When Mo3PtS7Te (#156) is calculated with LDA, the cell volume per atom is 18 Å³/atom. When Ca2Co3Au (#166) is calculated with MACE-MPA-0 (machine-learned potential), the cell volume per atom is 17 Å³/atom. When β-RbSiH3 is calculated with LDA, the cell volume per atom is 16 Å³/atom. When CaMg2Cu4 (#139) is calculated with r2SCAN, the cell volume per atom is 17 Å³/atom. When calcium-intercalated graphite (CaC6) is calculated with HSEsol, the cell volume per atom is 10 Å³/atom. When Ga2AlB2P5 (#8) is calculated with HSE06, the cell volume per atom is 17 Å³/atom. When CsRbAg2Se2 (#99) is calculated with PET-MAD-S 1.6 (machine-learned potential), the cell volume per atom is 30 Å³/atom. When PbSi3C3Sn (Pm) (+1% biaxial strain in the (001) plane) is calculated with r2SCAN, the cell volume per atom is 16 Å³/atom. When η-AuSn4 (#68) (+3% uniaxial strain along [100]) is calculated with PBEsol, the cell volume per atom is 25 Å³/atom. Measurements on unstrained AuSn4 (Aea2) find a volume of 24.84 Å³/atom (diffraction). When In4P2AsSb (#115) is calculated with GFN1-xTB (tight binding), the cell volume per atom is 29 Å³/atom. We ran r2SCAN on Hf4SnPbAs6 (#121) (+1.6% biaxial strain in the (100) plane) and found that its cell volume per atom is 21 Å³/atom. When SnGe4 (R3m) is calculated with MS2, the cell volume per atom is 25 Å³/atom.